With r²SCAN, we obtain for Ta5Mn4Ru (space group P4/mmm) a magnetic moment per atom of 0.0 μB/atom. Calculations on ThFe4Al8 (space group No. 139) with r²SCAN yield a magnetic moment per atom of 0.0 μB/atom. Calculations on V2RuPt (space group Cmmm) with r²SCAN yield a magnetic moment per atom of 0.0 μB/atom. Calculations on VWO4 (space group No. 60) with r2SCAN+U yield a magnetic moment per atom of 0.5 μB/atom. Calculations on YScO3 (yttrium orthoscandate) (space group No. 62) with r²SCAN yield a magnetic moment per atom of 0.0 μB/atom. Calculations on MgMnF6 (space group No. 148) with r2SCAN+U (remark: the magnetic order is undecided) yield a magnetic moment per atom of 0.4 μB/atom. With r²SCAN, we obtain for TcOs3 (space group No. 194) a magnetic moment per atom of 0.0 μB/atom. Calculations on InAsS (space group No. 62) with r2SCAN+rVV10 yield a magnetic moment per atom of 0.0 μB/atom. Calculations on Ba7Hf(BO3)6 (space group No. 148) with r²SCAN yield a magnetic moment per atom of 0.0 μB/atom. Calculations on CaCoNiSi2 (space group No. 119) with r²SCAN (remark: the magnetic order is undecided) yield a magnetic moment per atom of 0.0 μB/atom. With HSE06, we obtain for ScAlO3 (scandium orthoaluminate) (space group No. 221) a magnetic moment per atom of 0.0 μB/atom. With r²SCAN, we obtain for ilmenite nickel titanium oxide a magnetic moment per atom of 0.0 μB/atom. Measurements on it find a saturation moment per atom of 0.446 μB (in a saturating field, 1.5 K, pulsed-field magnetisation).